Calculated properties

With r2SCAN+rVV10, we obtain for the (001) facet of phoenicochroite (Pb2CrO5) (NSP calculation) a specific surface energy of 0.46 J/m2.

With r2SCAN+U, we obtain for Fe3O2F5 [P21/c] a crystal density of 4.14 g cm⁻³ and a signed distance to the hull of all other phases (positive above) of 87 meV per atom.

With r²SCAN, we obtain for MgIn2SiN4 [I-4] an E_f of -0.68 eV atom⁻¹.

With r²SCAN, we obtain for CuHf2O5 [P-1] a crystal density of 9.29 g cm⁻³, a signed distance to the hull of all other phases (positive above) of 41 meV per atom and an atomization energy per atom of 6.86 eV atom⁻¹.

Calculations on Fe2PdS4 [C2/c] with r2SCAN+rVV10 yield a maximum local magnetic moment of 3.20 μ_B, a net magnetization of 0.00 T and a min(E_non-FM) − EFM of -463 meV per magnetic atom.

With r²SCAN, we obtain for FePd6Ag(331) surface [Fm-3m] a specific surface energy of 1.61 J/m2.

Calculations on PbInTiS4(100) surface [Pnma] with r²SCAN yield a valence band maximum below the vacuum level of 5.20 eV.

With r²SCAN, we obtain for LiScRhBi [F-43m] a volume per atom of 17.5 A^3/atom.

Calculations on Zn3Bi [Pm-3m] with r2SCAN+rVV10 yield a volume per atom of 19.3 A^3/atom.

Calculations on MnZr2Se4 [C2/m] with PBEsol+DMFT at 600 K with a fixed double counting, paramagnetic yield a DMFT-calculated electronic gap of the paramagnet of 0.0 eV, a largest unscreened (instantaneous) local moment along one axis within DMFT of 4.10 μ_B and a largest long-lived local moment of the paramagnet along a single axis from dynamical mean-field theory of 4.00 μ_B.

Calculations on Cu2SnPS4F [I-4] with r2SCAN+rVV10 yield a calculated minimum vertical gap between the valence and conduction bands of 1.01 eV.

Calculations on W2RuC [P63/mmc] with r²SCAN yield a net spin moment of 0.00 μ_B/atom.

Calculations on Cu2Ge2MoTe5 [P312] with r2SCAN+rVV10 yield a crystal density of 6.28 g cm⁻³, a signed distance to the hull of all other phases (positive above) of 99 meV per atom, an atomization energy per atom of 3.55 eV atom⁻¹ and a total DOS at the Fermi energy of 0.03 per eV per atom.

With HSE06, we obtain for BN [F-43m] a calculated minimum vertical gap between the valence and conduction bands of 10.59 eV. Measurements on BN (hexagonal (h-BN), P63/mmc) find a smallest direct gap of 6.45 eV (film, doped, 300 K, photocurrent excitation spectroscopy).

With r²SCAN, we obtain for Nb2N3 [Immm] an E_f of -1.11 eV atom⁻¹.

With r²SCAN, we obtain for Cu2NbO4F [C2] a crystal density of 5.01 g cm⁻³ and a signed distance to the hull of all other phases (positive above) of 40 meV per atom.